Crystal & Space group & System & Theory & Remark & Result & experiment \\
\hline
S1 Sc4 Se1 Zn2 & C2/m & periodic 2/2 multilayer & DFT-r2SCAN & - & density of states within about 0.4 eV of the Fermi level 0.594 states/eV per atom & - \\
InSb2Se & - & sheet, two layers, parallel, Sb over Se & mBEEF & - & density of states within about 0.2 eV of the Fermi level 0.422 states/eV per atom & - \\
NbPd$_{4}$ intermetallic & I4/m & - & DFT-r2SCAN & - & density of states within about 0.4 eV of the Fermi level 0.728 states/eV per atom & - \\
CoAg$_{2}$NiAl$_{4}$ intermetallic & Pmmm & - & rVV10 & - & density of states within about 0.4 eV of the Fermi level 0.371 states/eV per atom; spin polarisation near the Fermi level -10.49 %; largest spin moment on one atom 0.466 μB & - \\
As1 Cr1 Mn1 P1 & Pm & periodic 1/1 multilayer & DFT-PBEsol & - & formation energy -0.4 eV per atom & - \\
Al4 As1 Au3 Ba1 Sr1 & Pmm2 & periodic 1/1 multilayer & DFT-PBEsol & - & formation energy -0.6 eV per atom & - \\
AlSiSb & P3m1 & - & DFT-PBEsol & - & formation energy 0.0 eV per atom & - \\
MnFe2Ge & P4/mmm & - & DFT-r2SCAN & - & magnetic moment 1.9 μB per atom & MnFe2Ge (alloy, P63/mmc): saturation moment per atom = 1.375 μB (saturation magnetization) \\
Ni4BC & P-6m2 & 1 + 1 superlattice & HSEsol & - & computed band gap 0.0 eV & - \\
cubic Laves phase GdAl$_{2}$ & - & - & DFT-PBEsol & - & density of states within about 0.4 eV of the Fermi level 0.623 states/eV per atom; spin polarisation near the Fermi level -24.28 %; largest spin moment on one atom 6.926 μB & - \\
Pd$_{5}$Sn intermetallic & Cmmm & - & LAK & - & density of states within about 0.4 eV of the Fermi level 0.667 states/eV per atom & - \\
Cu2 P2 Si1 Sn1 Zr2 & P$\bar{4}$m2 & - & DFT-PBEsol & - & volume 16 Å³ per atom & - \\
Ti$_{2}$Cr intermetallic & I4/mmm & - & PET-OMat-S (machine-learned potential) & - & formation energy 0.0 eV per atom & - \\
Cl1 Cr1 S1 & - & 2D sheet, parallel-stacked bilayer, Cl on top of Cl & LAK & - & largest spin moment on one atom 3.092 μB & - \\
NaLiSc2S4 & P3m1 & 3 + 3 superlattice & DFT-r2SCAN & - & hole mass (harmonic mean over directions) 0.546 m_e; median energy of the optical transitions 5.514 eV & - \\
As1 In2 P1 & P4/mmm & periodic 1/1 multilayer & DFT-HSE06 & - & computed band gap 0.0 eV & - \\
Sr2Mg2BiSb & P4/nmm & 2 + 2 superlattice & SOGGA & - & volume 29 Å³ per atom & - \\
La4 S3 Se3 & Pm & periodic 1/1 multilayer & PET-OMat-S (machine-learned potential) & - & bulk modulus 54 GPa & - \\
Co$_{3}$Ni$_{3}$Pt$_{2}$ intermetallic & Pmmm & periodic 1/1 multilayer & DFT (LDA) & - & magnetic moment 1.0 μB per atom & - \\
B1 C1 Pt6 Sr2 & P4mm & periodic 1/1 multilayer & DFT-r2SCAN & - & formation energy -0.5 eV per atom & - \\
Ca2 O6 Si1 Zr1 & P4/mmm & periodic 2/2 multilayer & DFT-r2SCAN & - & volume 12 Å³ per atom & - \\
Sc$_{2}$HfTl intermetallic & P4/mmm & - & TPSS & - & computed band gap 0.0 eV & - \\
C1 P1 Y10 & R$\bar{3}$m & periodic 2/2 multilayer & SevenNet-0 (machine-learned potential) & - & formation energy -0.3 eV per atom & - \\
Zr4Co4NiPd & Pmmn & 2 + 2 superlattice & DFT-r2SCAN & - & formation energy -0.3 eV per atom & - \\
IrPtAl$_{2}$ intermetallic & R$\bar{3}$m & periodic 2/2 multilayer & DFT-r2SCAN & - & computed band gap 0.0 eV & - \\
tin telluride SnTe & P6$_{3}$/mmc & - & DFT-r2SCAN & - & density 6.203 g/cm³; mean distance to the nearest neighbour 3.212 Å; lattice constant a 4.399 Å; lattice constant c 7.869 Å; mean distance from Sn to its 6 nearest neighbours 3.212 Å & SnTe (Fm-3m): density = 6.45 g/cm³ (298 K) \\
Ba1 H2 In2 Sn2 Sr1 & Pm & periodic 1/1 multilayer & SevenNet-l3i5 (machine-learned potential) & - & volume 27 Å³ per atom & - \\
bismuth tantalum niobium oxide Bi$_{2}$TaNbO$_{8}$ & P2 & periodic 1/1 multilayer & DFT-r2SCAN & - & volume 13 Å³ per atom & - \\
TaVCo2Ni2Si6 & Pm & 2 + 2 superlattice & DFT-r2SCAN & - & mean distance from Ta to its 10 nearest neighbours 2.613 Å; mean distance from V to its 10 nearest neighbours 2.558 Å & - \\
Cd1 Se1 Te2 Zn2 & C222 & - & vdW-DF3-opt1 & - & computed band gap 0.0 eV & - \\
Al2 As1 Sb1 & P$\bar{4}$2$_{1}$m & periodic 2/2 multilayer & DFT-PBEsol & doubtful & static dielectric constant 12 & - \\
VMnCr & Cmmm & 1 + 1 superlattice & PET-OMat-S (machine-learned potential) & - & shear modulus (Hill average) 105.7 GPa; Young's modulus (Hill average) 269.9 GPa; Poisson's ratio (Hill average) 0.277; longitudinal speed of sound in a polycrystal 6.799 km/s; transverse speed of sound in a polycrystal 3.775 km/s; elastic Debye temperature 550.1 K & - \\